{"compound": "wurtzite beryllium telluride", "system": "at 1 GPa", "method": "GFN1-xTB (tight binding)", "remark": "without LO-TO splitting", "highest zone-center phonon frequency [cm-1]": 662, "observed": "BeTe (F-43m): highest zone-centre phonon 461 cm⁻¹ (film, Raman scattering)"}
{"compound": "tetragonal lithium scandium aluminum oxide (Li2ScAlO4)", "space_group": "I-42m", "method": "HSE03", "calculated smallest direct gap [eV]": 6.562}
{"compound": "orthorhombic Ga2BN2P", "space_group": "Imm2", "system": "+1% uniaxial strain along [001]", "method": "r2SCAN meta-GGA", "lattice constant a [Å]": 3.198, "lattice constant b [Å]": 9.289, "lattice constant c [Å]": 4.720, "density [g/cm³]": 4.956, "mean distance to the nearest neighbour [Å]": 1.792, "shortest distance from P to its first shell of neighbours [Å]": 1.992}
{"compound": "cubic intermetallic MgScIrPt", "space_group": "F-43m", "method": "PET-OMAD-S (machine-learned potential)", "remark": "without LO-TO splitting", "highest zone-center phonon frequency [cm-1]": 310}